Relaxed structures from a DFT study of interstitial Pd in Ta3N5 (Cmcm)

They can include metastable forms and reference structures, such as a clean host or a free molecule. Learned potentials proposed many of the starting structures, and made any amorphous part.

A periodic cell (N100PdTa60, charge +1, atomic moments summing to 0.9 μB), relaxed in r2SCAN with forces of up to 0.14 eV/Å left:
161
Lattice="5.8084 -5.1308 10.2984 5.8084 -5.1308 -10.2984 13.553 5.1308 0" pbc="T T T"
Ta 15.489 -1.363 -9.678
N 13.551 -1.967 -9.535
N 5.805 -4.644 -9.077
Ta 9.675 -3.109 -7.719
Ta 13.551 -3.107 -7.721
N 11.613 -2.428 -7.722
N 15.487 -2.424 -7.724
N 5.81 -4.66 -6.389
N 9.685 -4.646 -6.376
N 13.549 -4.644 -6.377
N 15.485 0.488 -6.373
N 9.673 -1.959 -5.905
N 13.55 -1.965 -5.913
N 17.425 -1.963 -5.915
N 21.303 -1.972 -5.915
Ta 9.682 -6.5 -5.766
Ta 7.737 -1.371 -5.789
Ta 11.616 -1.361 -5.767
Ta 15.489 -1.366 -5.768
Ta 19.364 -1.378 -5.773
Ta 5.808 -3.787 -4.544
Ta 9.694 -3.763 -4.537
Ta 13.555 -3.756 -4.533
Ta 17.424 -3.748 -4.536
Ta 15.475 1.369 -4.536
N 3.87 -3.161 -4.396
N 7.747 -3.162 -4.396
N 11.619 -3.154 -4.391
N 15.487 -3.151 -4.39
N 19.364 -3.164 -4.392
N 13.547 1.973 -4.388
N 9.686 -5.61 -3.926
N 13.55 -5.609 -3.927
N 7.648 -0.483 -3.9
N 11.613 -0.479 -3.923
N 15.485 -0.477 -3.925
N 19.364 -0.498 -3.929
N 11.619 -7.828 -2.574
Ta 9.685 -7.148 -2.574
Ta 13.555 -7.138 -2.575
N 5.807 -2.868 -2.575
N 9.685 -2.708 -2.574
N 13.551 -2.698 -2.574
N 17.423 -2.696 -2.574
N 21.301 -2.703 -2.574
Ta 3.88 -2.11 -2.575
Ta 7.741 -2.113 -2.575
Ta 11.624 -2.015 -2.574
Ta 15.491 -2.013 -2.574
Ta 19.367 -2.026 -2.574
Pd 5.815 -0.071 -2.573
N 11.612 2.436 -2.574
N 15.484 2.429 -2.574
Ta 13.549 3.116 -2.574
N 9.688 -5.61 -1.224
N 13.552 -5.609 -1.223
N 17.422 -5.596 -1.219
N 21.302 -5.61 -1.223
N 3.97 -0.482 -1.248
N 7.648 -0.483 -1.25
N 11.615 -0.479 -1.227
N 15.486 -0.477 -1.225
N 19.366 -0.498 -1.221
N 9.685 -8.287 -0.761
N 13.56 -8.292 -0.763
N 3.87 -3.16 -0.753
N 7.746 -3.162 -0.753
N 11.618 -3.154 -0.759
N 15.486 -3.151 -0.76
N 19.364 -3.164 -0.757
N 9.669 1.968 -0.764
N 13.547 1.974 -0.761
Ta 11.619 -8.891 -0.624
Ta 5.808 -3.787 -0.606
Ta 9.692 -3.763 -0.613
Ta 13.554 -3.756 -0.618
Ta 21.3 -3.759 -0.618
Ta 17.423 -3.748 -0.614
Ta 7.735 1.388 -0.613
Ta 11.608 1.372 -0.621
Ta 15.475 1.369 -0.614
Ta 9.684 -6.5 0.616
Ta 13.55 -6.493 0.617
Ta 17.422 -6.486 0.633
Ta 3.877 -1.373 0.639
Ta 7.737 -1.372 0.639
Ta 11.617 -1.361 0.618
Ta 15.49 -1.366 0.619
Ta 19.365 -1.378 0.624
Ta 13.551 3.765 0.616
N 11.618 -7.103 0.763
N 15.482 -7.1 0.766
N 5.807 -1.978 0.757
N 9.674 -1.96 0.755
N 13.551 -1.965 0.763
N 17.425 -1.963 0.765
N 21.304 -1.972 0.765
N 11.615 3.165 0.756
N 15.493 3.172 0.753
N 5.808 -4.661 1.239
N 9.684 -4.646 1.227
N 13.547 -4.644 1.227
N 17.42 -4.634 1.23
N 21.299 -4.644 1.228
N 3.849 0.487 1.217
N 7.76 0.486 1.215
N 11.611 0.489 1.222
N 15.483 0.488 1.224
Ta 11.614 -8.25 2.57
N 9.685 -7.549 2.585
N 13.549 -7.549 2.586
Ta 5.805 -3.119 2.578
Ta 9.675 -3.109 2.568
Ta 13.551 -3.107 2.57
Ta 17.419 -3.105 2.579
Ta 21.293 -3.11 2.576
N 3.876 -2.419 2.564
N 7.741 -2.419 2.562
N 11.613 -2.428 2.571
N 15.487 -2.424 2.574
N 19.363 -2.43 2.58
Ta 11.61 2.026 2.569
Ta 15.484 2.021 2.572
N 13.555 2.701 2.567
N 5.807 -4.644 3.928
N 9.658 -4.644 3.932
N 13.569 -4.645 3.934
N 17.421 -4.642 3.927
N 11.614 0.497 3.918
N 15.492 0.487 3.921
N 11.615 -7.109 4.392
N 5.809 -1.972 4.386
N 9.674 -1.969 4.382
N 13.55 -1.967 4.385
N 17.423 -1.965 4.392
N 21.301 -1.958 4.396
Ta 9.684 -6.504 4.51
Ta 7.74 -1.362 4.532
Ta 11.612 -1.354 4.516
Ta 15.488 -1.363 4.529
Ta 19.358 -1.366 4.534
Ta 5.811 -3.76 5.772
Ta 17.417 -3.759 5.769
Ta 9.685 -3.743 5.76
Ta 13.545 -3.743 5.76
Ta 15.493 1.372 5.766
N 3.877 -3.157 5.911
N 7.752 -3.162 5.913
N 15.478 -3.163 5.913
N 11.615 -3.107 5.878
N 9.778 -5.613 6.398
N 11.611 -0.465 6.368
N 15.492 -0.48 6.372
N 19.363 -0.48 6.376
N 9.684 -2.671 7.724
N 13.544 -2.669 7.724
Ta 11.617 -1.972 7.724
Ta 15.49 -2.008 7.724
N 19.364 -0.48 9.071
N 11.614 -3.106 9.57
Ta 9.684 -3.743 9.687

A periodic cell (N50PdTa30, charge +4), relaxed in HSE06 with forces of up to 0.14 eV/Å left:
81
Lattice="0 -10.2616 0 0 0 10.2984 -9.6807 -5.1308 0" pbc="T T T"
Ta -3.849 -11.657 0.633
Ta -7.718 -11.649 0.606
Ta -9.665 -6.526 0.634
Ta -5.799 -6.521 0.607
Ta -1.916 -6.526 0.617
N -5.781 -12.253 0.734
N -7.742 -7.122 0.729
N -1.92 -2.003 0.748
N -9.667 -12.273 0.754
N -3.855 -7.14 0.754
N -9.607 -14.937 1.176
N -7.732 -9.795 1.209
N -3.912 -9.806 1.178
N -5.795 -4.666 1.21
N -1.926 -4.648 1.21
Ta -9.655 -13.414 2.553
N -7.724 -12.72 2.559
Ta -7.723 -8.272 2.557
Ta -3.883 -8.283 2.557
N -5.804 -7.59 2.56
N -1.922 -7.586 2.554
N -9.673 -7.516 2.554
Ta -5.813 -3.136 2.556
Ta -1.931 -3.111 2.553
N -3.851 -2.391 2.552
N -9.593 -14.941 3.934
N -7.736 -9.798 3.908
N -3.918 -9.811 3.934
N -5.777 -4.666 3.908
N -1.906 -4.655 3.9
N -9.669 -12.283 4.366
N -5.777 -12.255 4.38
N -7.745 -7.126 4.389
N -3.854 -7.149 4.364
N -1.922 -2.017 4.361
Ta -7.716 -11.651 4.51
Ta -3.846 -11.655 4.487
Ta -9.669 -6.523 4.479
Ta -5.802 -6.521 4.509
Ta -1.916 -6.524 4.475
Ta -9.67 -13.974 5.729
Ta -7.693 -8.924 5.728
Ta -3.846 -8.841 5.726
Ta -5.819 -3.792 5.722
Ta -1.916 -3.772 5.677
N -7.742 -13.441 5.898
N -5.771 -8.306 5.896
N -1.917 -8.265 5.909
N -9.654 -8.316 5.957
N -3.858 -3.184 5.952
N -7.717 -10.765 6.336
N -5.805 -5.631 6.336
N -1.928 -5.6 6.32
N -3.589 -10.747 6.398
N -0.253 -0.488 6.395
N -5.864 -12.964 7.71
Ta -7.767 -12.267 7.709
Pd -1.917 -10.63 7.689
N -7.646 -7.843 7.709
N -3.829 -7.815 7.706
N -0.004 -7.82 7.706
Ta -9.508 -7.261 7.711
Ta -5.734 -7.131 7.708
Ta -1.913 -7.068 7.7
N -1.914 -2.437 7.722
Ta -4.001 -2.126 7.713
N -3.602 -10.737 8.997
N -0.238 -0.476 8.997
N -7.715 -10.762 9.076
N -5.796 -5.628 9.077
N -1.913 -5.58 9.076
N -7.749 -13.438 9.521
N -9.647 -8.304 9.473
N -5.767 -8.302 9.523
N -1.92 -8.233 9.525
N -3.865 -3.175 9.475
Ta -9.677 -13.979 9.678
Ta -7.691 -8.922 9.687
Ta -3.847 -8.846 9.687
Ta -5.827 -3.789 9.694
Ta -1.919 -3.765 9.734

A periodic cell (N50PdTa30, charge +3, net moment 1 μB), relaxed in HSE06 with forces of up to 0.16 eV/Å left:
81
Lattice="0 -10.2616 0 0 0 10.2984 -9.6807 -5.1308 0" pbc="T T T"
Ta -0.08 -1.457 0.48
Ta -7.733 -11.685 0.608
Ta -3.886 -11.645 0.597
Ta -5.771 -6.507 0.608
Ta -1.948 -6.528 0.612
N -5.812 -12.263 0.746
N -0.004 -7.156 0.748
N -3.867 -7.135 0.752
N -1.954 -1.987 0.768
N -7.759 -6.977 0.905
N -9.558 -14.943 1.239
N -7.721 -9.801 1.161
N -3.868 -9.803 1.205
N -5.824 -4.659 1.219
N -1.952 -4.671 1.198
N -7.746 -12.652 2.566
Ta -7.668 -8.384 2.565
Ta -3.872 -8.296 2.566
Ta -0.011 -8.185 2.568
N -9.67 -7.722 2.567
N -5.779 -7.655 2.566
N -1.933 -7.551 2.567
Pd -8.328 -5.693 2.565
Ta -1.976 -3.159 2.563
Ta -5.801 -3.123 2.565
N -3.886 -2.467 2.563
N -9.542 -14.941 3.899
N -3.859 -9.804 3.932
N -5.813 -4.658 3.914
N -1.946 -4.67 3.935
N -7.737 -9.802 3.971
N -7.759 -6.985 4.232
N -5.811 -12.261 4.381
N -0.006 -7.152 4.384
N -3.868 -7.133 4.378
N -1.953 -1.989 4.361
Ta -7.734 -11.685 4.528
Ta -3.886 -11.647 4.535
Ta -5.772 -6.508 4.526
Ta -1.948 -6.527 4.525
Ta -0.079 -1.456 4.649
Ta -7.729 -8.965 5.799
Ta -3.881 -8.909 5.757
Ta 0 -8.879 5.793
Ta -5.792 -3.774 5.761
Ta -1.956 -3.811 5.769
N -7.734 -13.41 5.904
N -9.661 -8.28 5.885
N -5.83 -8.283 5.884
N -1.931 -8.309 5.902
N -3.862 -3.18 5.906
N -7.725 -10.766 6.385
N -3.891 -10.763 6.359
N -5.802 -5.629 6.352
N -1.925 -5.642 6.371
N -0.08 -0.489 6.374
N -9.672 -13.042 7.714
N -5.793 -12.985 7.716
Ta -7.707 -12.32 7.713
Ta -3.85 -12.288 7.715
N -7.75 -7.845 7.716
N -3.882 -7.846 7.718
Ta -9.68 -7.163 7.716
Ta -1.952 -7.176 7.719
Ta -5.809 -7.147 7.716
N -1.919 -2.732 7.717
N -7.754 -10.77 9.044
N -3.883 -10.763 9.068
N -5.791 -5.63 9.079
N -1.924 -5.641 9.063
N -0.067 -0.49 9.056
N -7.736 -13.414 9.527
N -9.659 -8.28 9.547
N -1.931 -8.31 9.532
N -3.864 -3.179 9.528
Ta -9.68 -14.009 9.646
Ta -7.73 -8.97 9.621
N -5.833 -8.285 9.552
Ta -3.882 -8.911 9.674
Ta -5.796 -3.773 9.666
Ta -1.96 -3.807 9.658

A periodic cell (N50PdTa30, charge +2), relaxed in HSE06 with forces of up to 0.16 eV/Å left:
81
Lattice="0 -10.2616 0 0 0 10.2984 -9.6807 -5.1308 0" pbc="T T T"
Ta -7.816 -11.674 0.584
Ta -3.814 -11.671 0.577
Ta -9.679 -6.486 0.616
Ta -5.819 -6.49 0.6
Ta -1.956 -6.483 0.614
N -0.042 -7.123 0.745
N -1.917 -1.996 0.749
N -5.814 -11.941 0.85
N -7.753 -7.103 0.781
N -3.891 -7.098 0.776
N -5.817 -4.578 1.144
N -3.752 -9.794 1.249
N -0.014 -9.772 1.214
N -1.952 -4.639 1.214
N -7.894 -9.795 1.25
Pd -5.822 -9.903 1.49
N -5.823 -7.89 2.432
N -7.762 -12.708 2.554
Ta -0.014 -8.252 2.573
Ta -7.84 -8.218 2.619
Ta -3.814 -8.221 2.61
N -1.916 -7.522 2.579
Ta -5.832 -3.127 2.616
Ta -1.965 -3.122 2.578
N -3.885 -2.442 2.565
N -0.051 -2.391 2.589
N -7.795 -9.77 3.942
N -3.831 -9.77 3.941
N -0.019 -9.764 3.938
N -5.821 -4.655 3.914
N -1.933 -4.635 3.938
N -3.903 -7.075 4.346
N -5.823 -12.248 4.389
N -7.74 -7.076 4.352
N -0.01 -7.097 4.387
N -1.953 -1.967 4.394
Ta -7.775 -11.627 4.53
Ta -3.865 -11.629 4.525
Ta -1.933 -6.479 4.535
Ta -0.028 -1.347 4.536
Ta -5.818 -6.475 4.624
Ta -7.765 -8.89 5.765
Ta -3.867 -8.892 5.761
Ta -0.01 -8.875 5.765
Ta -5.818 -3.704 5.756
Ta -1.94 -3.741 5.768
N -7.752 -13.395 5.914
N -5.813 -8.273 5.915
N -1.945 -8.263 5.912
N -3.877 -3.134 5.912
N -0.001 -3.13 5.909
N -7.754 -10.732 6.361
N -3.889 -10.73 6.362
N -5.816 -5.597 6.361
N -1.944 -5.595 6.367
N -0.013 -0.464 6.371
N -5.811 -12.953 7.705
N -9.68 -12.938 7.733
Ta -7.746 -12.247 7.715
Ta -3.861 -12.247 7.707
N -7.753 -7.829 7.724
N -3.872 -7.831 7.728
Ta -5.805 -7.163 7.706
Ta -1.922 -7.123 7.713
N -1.942 -2.678 7.729
Ta -0.004 -1.99 7.717
N -5.819 -5.607 9.048
N -7.757 -10.718 9.069
N -3.865 -10.718 9.069
N -9.672 -5.603 9.081
N -1.956 -5.605 9.076
N -1.949 -8.283 9.527
N -5.816 -8.223 9.513
N -0.002 -3.154 9.527
N -7.734 -13.384 9.555
Ta -7.778 -8.861 9.633
Ta -3.86 -8.86 9.627
Ta -5.82 -3.795 9.587
N -3.893 -3.122 9.55
Ta -0.018 -8.881 9.673
Ta -1.939 -3.756 9.674

A periodic cell (N50PdTa30, charge +1, net moment 1 μB), relaxed in HSE06 with forces of up to 0.18 eV/Å left:
81
Lattice="0 -10.2616 0 0 0 10.2984 -9.6807 -5.1308 0" pbc="T T T"
Ta -7.796 -11.687 0.576
Ta -3.816 -11.688 0.574
Ta -9.666 -6.505 0.601
Ta -5.808 -6.498 0.6
Ta -1.949 -6.508 0.603
N -0.03 -7.14 0.738
N -1.907 -2.01 0.74
N -5.808 -12.141 0.78
N -7.74 -7.125 0.76
N -3.883 -7.122 0.757
N -7.934 -9.799 1.225
N -3.691 -9.8 1.223
N -0.001 -9.79 1.204
N -1.945 -4.66 1.202
N -5.809 -4.627 1.179
Pd -5.813 -9.93 1.411
N -7.757 -12.713 2.549
Ta -0.01 -8.264 2.565
Ta -7.805 -8.223 2.604
Ta -3.833 -8.225 2.6
N -5.813 -7.633 2.551
N -1.921 -7.544 2.569
Ta -5.821 -3.12 2.578
Ta -1.949 -3.134 2.566
N -3.869 -2.448 2.551
N -0.026 -2.413 2.574
N -7.74 -9.777 3.922
N -3.87 -9.777 3.921
N -0.009 -9.781 3.925
N -5.809 -4.659 3.907
N -1.924 -4.65 3.923
N -9.676 -12.241 4.373
N -5.812 -12.249 4.368
N -7.754 -7.099 4.372
N -3.867 -7.099 4.368
N -1.947 -1.981 4.377
Ta -7.751 -11.633 4.519
Ta -3.868 -11.634 4.517
Ta -5.808 -6.506 4.531
Ta -1.918 -6.494 4.532
Ta -0.018 -1.365 4.529
Ta -5.807 -3.748 5.743
Ta -9.677 -14.018 5.757
Ta -7.749 -8.893 5.76
Ta -3.863 -8.894 5.757
Ta -1.935 -3.756 5.757
N -7.737 -13.412 5.9
N -9.678 -8.283 5.901
N -5.803 -8.284 5.897
N -1.929 -8.282 5.902
N -3.871 -3.151 5.899
N -7.752 -10.745 6.349
N -3.865 -10.745 6.348
N -5.805 -5.613 6.341
N -1.93 -5.609 6.359
N -0.007 -0.477 6.359
N -9.67 -12.959 7.715
N -5.802 -12.966 7.709
Ta -7.729 -12.269 7.705
Ta -3.858 -12.27 7.701
N -7.74 -7.835 7.707
N -3.864 -7.836 7.709
Ta -5.793 -7.151 7.685
Ta -9.672 -7.144 7.706
Ta -1.915 -7.145 7.706
N -1.933 -2.697 7.712
N -7.728 -10.743 9.059
N -3.88 -10.744 9.057
N -9.67 -5.621 9.066
N -5.808 -5.606 9.052
N -1.933 -5.622 9.067
N -7.742 -13.409 9.534
N -9.671 -8.295 9.508
N -5.806 -8.251 9.495
N -1.94 -8.297 9.509
N -3.866 -3.147 9.532
Ta -7.752 -8.89 9.649
Ta -3.867 -8.891 9.645
Ta -5.81 -3.782 9.633
Ta -0.016 -8.902 9.663
Ta -1.923 -3.773 9.662

A periodic cell (N50PdTa30), relaxed in HSE06 with forces of up to 0.14 eV/Å left:
81
Lattice="0 -10.2616 0 0 0 10.2984 -9.6807 -5.1308 0" pbc="T T T"
Ta -7.764 -11.686 0.59
Ta -3.849 -11.689 0.585
Ta -9.671 -6.517 0.6
Ta -5.81 -6.502 0.597
Ta -1.946 -6.519 0.605
N -5.809 -12.305 0.728
N -3.885 -7.135 0.75
N -0.019 -7.138 0.74
N -1.917 -2.008 0.742
N -7.739 -7.132 0.754
N -7.93 -9.803 1.231
N -3.691 -9.807 1.229
N -0.004 -9.796 1.205
N -5.813 -4.667 1.208
N -1.944 -4.667 1.205
Pd -5.81 -9.867 1.351
N -7.754 -12.712 2.549
N -3.871 -2.45 2.549
Ta -0.014 -8.26 2.559
Ta -7.767 -8.216 2.601
Ta -3.871 -8.217 2.595
N -1.936 -7.553 2.565
N -5.813 -7.462 2.609
Ta -5.82 -3.132 2.555
Ta -1.943 -3.129 2.562
N -0.01 -2.424 2.572
N -7.725 -9.768 3.925
N -3.885 -9.768 3.923
N -0.005 -9.781 3.921
N -1.927 -4.65 3.921
N -5.806 -4.643 3.916
N -9.675 -12.239 4.364
N -5.811 -12.23 4.36
N -7.76 -7.098 4.389
N -3.86 -7.1 4.384
N -1.948 -1.978 4.367
Ta -7.74 -11.624 4.519
Ta -3.877 -11.625 4.517
Ta -5.808 -6.497 4.514
Ta -1.919 -6.497 4.531
Ta -0.015 -1.367 4.528
Ta -5.807 -3.751 5.746
Ta -9.675 -14.019 5.753
Ta -7.748 -8.884 5.767
Ta -3.865 -8.885 5.763
Ta -1.938 -3.755 5.755
N -7.739 -13.407 5.896
N -5.802 -8.274 5.894
N -1.924 -8.284 5.9
N -0.002 -3.154 5.9
N -3.87 -3.145 5.896
N -3.862 -10.743 6.349
N -7.755 -10.743 6.351
N -5.808 -5.59 6.358
N -1.931 -5.609 6.357
N -0.007 -0.478 6.358
N -9.674 -12.963 7.713
N -5.802 -12.967 7.713
Ta -7.73 -12.276 7.711
Ta -3.857 -12.277 7.708
N -7.744 -7.828 7.698
N -3.859 -7.83 7.701
Ta -1.92 -7.15 7.712
Ta -9.665 -7.15 7.711
Ta -5.792 -7.136 7.684
N -1.931 -2.702 7.71
N -7.714 -10.755 9.063
N -3.897 -10.756 9.06
N -9.679 -5.625 9.068
N -5.804 -5.61 9.064
N -1.922 -5.626 9.069
N -5.808 -8.25 9.444
N -7.754 -13.424 9.52
N -9.664 -8.298 9.511
N -1.947 -8.301 9.51
N -3.855 -3.164 9.518
Ta -7.725 -8.903 9.675
Ta -3.895 -8.905 9.671
Ta -0.022 -8.903 9.665
Ta -5.81 -3.763 9.655
Ta -1.917 -3.775 9.666

A periodic cell (N50PdTa30, charge +4), relaxed in DD-RSH-CAM with forces of up to 0.11 eV/Å left:
81
Lattice="0 -10.2616 0 0 0 10.2984 -9.6807 -5.1308 0" pbc="T T T"
Ta -3.848 -11.657 0.634
Ta -7.718 -11.65 0.607
Ta -9.665 -6.526 0.636
Ta -5.799 -6.522 0.608
Ta -1.916 -6.528 0.617
N -5.781 -12.254 0.736
N -7.742 -7.123 0.73
N -1.921 -2.004 0.75
N -9.666 -12.274 0.756
N -3.855 -7.141 0.755
N -9.606 -14.938 1.176
N -7.731 -9.796 1.209
N -3.911 -9.807 1.178
N -5.796 -4.667 1.209
N -1.927 -4.65 1.209
Ta -9.655 -13.417 2.553
N -7.724 -12.722 2.559
Ta -7.724 -8.275 2.557
Ta -3.884 -8.286 2.557
N -5.805 -7.592 2.56
N -1.923 -7.587 2.554
N -9.673 -7.517 2.554
Ta -5.814 -3.139 2.556
Ta -1.932 -3.113 2.553
N -3.851 -2.392 2.552
N -9.593 -14.942 3.934
N -7.735 -9.799 3.908
N -3.918 -9.811 3.935
N -5.777 -4.667 3.909
N -1.905 -4.655 3.901
N -9.669 -12.284 4.365
N -5.777 -12.256 4.378
N -3.854 -7.15 4.363
N -7.746 -7.127 4.388
N -1.922 -2.018 4.359
Ta -7.715 -11.651 4.509
Ta -3.846 -11.655 4.486
Ta -9.669 -6.523 4.477
Ta -5.802 -6.521 4.508
Ta -1.916 -6.525 4.472
Ta -9.671 -13.975 5.731
Ta -7.693 -8.923 5.729
Ta -3.845 -8.842 5.728
Ta -5.82 -3.792 5.723
Ta -1.916 -3.773 5.678
N -7.742 -13.44 5.899
N -5.77 -8.305 5.897
N -1.917 -8.264 5.91
N -9.654 -8.315 5.96
N -3.858 -3.183 5.954
N -7.717 -10.764 6.335
N -5.806 -5.63 6.335
N -1.928 -5.6 6.318
N -3.592 -10.746 6.398
N -0.25 -0.487 6.394
N -5.863 -12.959 7.71
Ta -7.766 -12.264 7.709
Pd -1.916 -10.629 7.688
N -7.646 -7.839 7.709
N -3.829 -7.813 7.706
N -0.004 -7.818 7.706
Ta -9.508 -7.259 7.711
Ta -5.734 -7.128 7.708
Ta -1.913 -7.066 7.7
N -1.913 -2.437 7.722
Ta -4 -2.124 7.713
N -3.606 -10.736 8.997
N -0.234 -0.475 8.997
N -7.715 -10.761 9.077
N -5.796 -5.626 9.078
N -1.912 -5.579 9.076
N -7.749 -13.438 9.52
N -9.647 -8.303 9.471
N -5.767 -8.301 9.522
N -1.92 -8.231 9.525
N -3.865 -3.174 9.474
Ta -9.678 -13.98 9.675
Ta -7.691 -8.921 9.686
Ta -3.846 -8.848 9.685
Ta -5.828 -3.788 9.693
Ta -1.919 -3.764 9.734

A periodic cell (N50PdTa30, charge +3, net moment 1 μB), relaxed in DD-RSH-CAM with forces of up to 0.13 eV/Å left:
81
Lattice="0 -10.2616 0 0 0 10.2984 -9.6807 -5.1308 0" pbc="T T T"
Ta -0.08 -1.456 0.48
Ta -7.733 -11.685 0.611
Ta -3.885 -11.645 0.598
Ta -5.772 -6.507 0.609
Ta -1.948 -6.529 0.614
N -5.812 -12.264 0.748
N -0.005 -7.157 0.749
N -3.868 -7.136 0.754
N -1.953 -1.988 0.77
N -7.76 -6.978 0.907
N -9.563 -14.945 1.238
N -7.721 -9.801 1.161
N -3.868 -9.804 1.204
N -5.821 -4.659 1.218
N -1.953 -4.672 1.197
N -7.747 -12.655 2.566
Ta -7.666 -8.385 2.564
Ta -3.873 -8.299 2.567
Ta -0.012 -8.189 2.568
N -9.671 -7.73 2.567
N -5.779 -7.656 2.566
N -1.933 -7.553 2.567
Pd -8.325 -5.684 2.565
Ta -1.981 -3.162 2.563
Ta -5.803 -3.127 2.565
N -3.888 -2.468 2.563
N -9.546 -14.943 3.9
N -3.859 -9.805 3.932
N -5.81 -4.659 3.915
N -1.946 -4.671 3.936
N -7.736 -9.802 3.971
N -7.76 -6.986 4.23
N -5.811 -12.262 4.379
N -0.006 -7.154 4.383
N -3.869 -7.134 4.376
N -1.953 -1.99 4.358
Ta -7.734 -11.686 4.527
Ta -3.886 -11.647 4.534
Ta -5.773 -6.508 4.526
Ta -1.948 -6.528 4.524
Ta -0.079 -1.455 4.649
Ta -7.729 -8.965 5.801
Ta -3.881 -8.909 5.758
Ta 0.001 -8.879 5.793
Ta -5.792 -3.774 5.762
Ta -1.956 -3.811 5.771
N -7.733 -13.409 5.905
N -9.66 -8.279 5.886
N -5.83 -8.282 5.885
N -1.931 -8.309 5.903
N -3.861 -3.179 5.907
N -7.724 -10.765 6.385
N -3.891 -10.762 6.358
N -5.803 -5.628 6.352
N -1.926 -5.642 6.37
N -0.08 -0.489 6.373
N -9.671 -13.041 7.714
N -5.792 -12.982 7.716
Ta -7.706 -12.318 7.714
Ta -3.849 -12.285 7.715
N -7.749 -7.844 7.716
N -3.881 -7.844 7.718
Ta -9.679 -7.161 7.716
Ta -1.952 -7.174 7.719
Ta -5.809 -7.145 7.716
N -1.918 -2.73 7.717
N -7.754 -10.77 9.045
N -3.883 -10.762 9.068
N -5.791 -5.629 9.079
N -1.925 -5.641 9.064
N -0.067 -0.49 9.056
N -7.736 -13.413 9.525
N -9.659 -8.278 9.546
N -1.931 -8.309 9.53
N -3.863 -3.177 9.527
Ta -9.679 -14.009 9.645
Ta -7.73 -8.971 9.62
N -5.833 -8.284 9.551
Ta -3.882 -8.911 9.672
Ta -5.795 -3.773 9.665
Ta -1.961 -3.806 9.656

A periodic cell (N50PdTa30, charge +2), relaxed in DD-RSH-CAM with forces of up to 0.15 eV/Å left:
81
Lattice="0 -10.2616 0 0 0 10.2984 -9.6807 -5.1308 0" pbc="T T T"
Ta -7.815 -11.674 0.584
Ta -3.813 -11.671 0.577
Ta -9.679 -6.486 0.617
Ta -5.818 -6.491 0.602
Ta -1.955 -6.483 0.615
N -0.042 -7.124 0.746
N -5.814 -11.943 0.849
N -7.753 -7.104 0.782
N -3.891 -7.098 0.778
N -1.917 -1.997 0.75
N -5.817 -4.579 1.144
N -7.893 -9.797 1.249
N -3.753 -9.795 1.249
N -0.014 -9.773 1.213
N -1.952 -4.64 1.213
Pd -5.823 -9.905 1.492
N -5.824 -7.89 2.432
N -7.762 -12.71 2.553
Ta -0.015 -8.255 2.573
Ta -7.84 -8.221 2.619
Ta -3.815 -8.223 2.609
N -1.917 -7.525 2.579
Ta -5.833 -3.129 2.616
Ta -1.965 -3.125 2.578
N -3.885 -2.444 2.565
N -0.051 -2.394 2.589
N -7.794 -9.771 3.942
N -3.831 -9.771 3.942
N -0.019 -9.765 3.938
N -5.821 -4.655 3.914
N -1.933 -4.636 3.938
N -7.74 -7.077 4.35
N -3.904 -7.076 4.345
N -5.824 -12.249 4.388
N -0.01 -7.098 4.385
N -1.953 -1.968 4.392
Ta -7.775 -11.627 4.529
Ta -3.865 -11.629 4.524
Ta -1.933 -6.479 4.534
Ta -0.028 -1.348 4.535
Ta -5.818 -6.474 4.624
Ta -7.764 -8.89 5.766
Ta -3.867 -8.892 5.761
Ta -0.01 -8.875 5.766
Ta -5.818 -3.703 5.757
Ta -1.94 -3.741 5.769
N -7.752 -13.394 5.916
N -5.813 -8.271 5.917
N -1.944 -8.262 5.913
N -3.877 -3.134 5.913
N -0.001 -3.129 5.91
N -7.754 -10.732 6.361
N -3.889 -10.729 6.361
N -5.816 -5.596 6.362
N -1.945 -5.594 6.366
N -0.013 -0.463 6.37
N -5.811 -12.951 7.705
N -9.679 -12.936 7.733
Ta -7.745 -12.245 7.715
Ta -3.86 -12.244 7.707
N -7.753 -7.827 7.725
N -3.871 -7.829 7.729
Ta -5.804 -7.161 7.707
Ta -1.922 -7.12 7.712
N -1.942 -2.675 7.729
Ta -0.004 -1.987 7.717
N -5.818 -5.608 9.049
N -7.757 -10.717 9.069
N -3.865 -10.717 9.07
N -9.673 -5.602 9.081
N -1.956 -5.604 9.077
N -1.948 -8.282 9.526
N -5.816 -8.224 9.514
N -0.002 -3.153 9.526
N -3.893 -3.12 9.549
N -7.734 -13.383 9.554
Ta -7.779 -8.861 9.632
Ta -3.859 -8.859 9.626
Ta -5.82 -3.796 9.586
Ta -0.019 -8.88 9.672
Ta -1.94 -3.756 9.673
